compound	space group	theory	volume [Å³ per atom]	lab value
L12 TiIr3	#221	GGA-PBEsol	14.1	volume 14.36 Å³/atom (diffraction)
Rb2SrHfO4	I-4	r²SCAN	22.1	-
cesium auride	#225	HSE	51.8	CsAu (Pm-3m): volume 38.71 Å³/atom (diffraction)
indium bismuthide	#129	r²SCAN	31.6	volume 29.88 Å³/atom (diffraction)
Sr2(BH4)I3	#6	r²SCAN	26.5	-
Na2H(OH)	#11	r²SCAN	11.5	-
cesium yttrium cadmium selenide (CsYCdSe3)	#63	r²SCAN+rVV10	31.1	volume 30.91 Å³/atom (153 K, diffraction)
scandium hafnium zirconium nitride (ScHf2ZrN4)	#123	r²SCAN	11.6	-